LDA gives GeSi4C5 in I-4m2 (uniaxial strain ∥ [110]: -2.4%) a volume per atom of 10.2 Å^3/atom.
LDA gives Fe3Se4 in C2/m (ferromagnetic (010) planes stacked antiferromagnetically) a volume per atom of 14.7 Å^3/atom. In the lab, Fe3Se4 (C2/m) shows a volume of 17.70 Å³/atom (diffraction).